Calculated properties

Within r2SCAN+rVV10, AgOCN (space group P2$_1$/m) is found to have a calculated least direct gap of 3.43 eV.
Within r2SCAN+U, α-NaMnO$_2$ is found to have a calculated least direct gap of 2.23 eV.
Co$_2$SiO$_4$ (space group Fd$\bar{3}$m) was studied in r2SCAN+U, where its calculated least direct gap equals 2.61 eV.
ZnFeCrO4 (space group Imma) was studied in r2SCAN+U, where its calculated least direct gap equals 1.60 eV.
BiCrAsO$_6$ (space group C2) was studied in r2SCAN+U, where its calculated least direct gap equals 0.82 eV and its calculated band gap with spin-orbit coupling equals 0.72 eV.
Within r2SCAN+rVV10, BaSr2S3 (space group P-3m1) is found to have a calculated least direct gap of 2.98 eV.
MgMn(CO3)2 (space group R-3) was studied in r2SCAN+U, where its calculated least direct gap equals 4.59 eV.
Within DFT-r2SCAN, Na$_4$OBr$_2$ (space group I4/mmm) is found to have a calculated least direct gap of 2.68 eV.
Bi$_2$ZnO$_4$ (space group C2/m) was studied in r2SCAN+rVV10, where its calculated least direct gap equals 2.45 eV and its calculated band gap with spin-orbit coupling equals 2.07 eV.
Sr$_3$MgGeN$_4$ (space group Pnna) was studied in DFT-r2SCAN, where its calculated least direct gap equals 1.98 eV.
Within DFT-r2SCAN, quartz-type BPO$_4$ is found to have a calculated least direct gap of 8.21 eV.
Within DFT-r2SCAN, BaTeF$_6$ (space group Fdd2) is found to have a calculated least direct gap of 6.10 eV and a calculated band gap with spin-orbit coupling of 5.83 eV.
Within r2SCAN+rVV10, VW$_2$Se$_2$S$_4$ (space group P3m1) is found to have a calculated least direct gap of 0.90 eV and a calculated band gap with spin-orbit coupling of 0.09 eV.
NaTeF$_5$ (space group Pnma) was studied in DFT-r2SCAN, where its calculated least direct gap equals 5.96 eV and its calculated band gap with spin-orbit coupling equals 5.84 eV.
AlH$_3$ (space group R$\bar{3}$c) was studied in DFT-r2SCAN, where its calculated least direct gap equals 3.12 eV. Experimentally, AlH3 (R-3c) has an optical gap of 3.72 eV (powder, UV-vis diffuse reflectance absorption edge).
Within DFT-r2SCAN, Lu$_2$ZnO$_4$ (space group C2/m) is found to have a calculated least direct gap of 3.23 eV.
Within r2SCAN+U, Ca2TaMoO6 (space group C2/m) is found to have a calculated least direct gap of 2.82 eV and a calculated band gap with spin-orbit coupling of 2.52 eV.
Within r2SCAN+rVV10, Ba$_2$P$_7$Cl (space group P2$_1$/m) is found to have a calculated least direct gap of 2.03 eV.
Within r2SCAN+U, MgV5O10 (space group P1) is found to have a calculated least direct gap of 0.76 eV.
InTeBr (space group P2$_1$/c) was studied in r2SCAN+rVV10, where its calculated least direct gap equals 2.08 eV and its calculated band gap with spin-orbit coupling equals 1.93 eV.
Within r2SCAN+rVV10, Mg$_2$CdSe$_3$ (space group Cc) is found to have a calculated least direct gap of 2.45 eV.
Within r2SCAN+rVV10, BaSrSiS$_4$ (space group P2$_1$/m) is found to have a calculated least direct gap of 3.39 eV.
Within r2SCAN+rVV10, WMo2Te2Se4 (space group P3m1) is found to have a calculated least direct gap of 0.68 eV and a calculated band gap with spin-orbit coupling of 0.57 eV.
tetragonal CdP$_2$ was studied in DFT-r2SCAN, where its calculated least direct gap equals 1.80 eV. In experiments on CdP2 (P43212), the band gap is 2.02 eV (single crystal, 293 K).